Calculated properties

With r2SCAN, we obtain for TaMoN (R3m, #160) a V/N of 12.7 Å³ per atom. Experimentally, TaMoN (P4/nmm) has a volume of 12.34 Å³/atom (diffraction).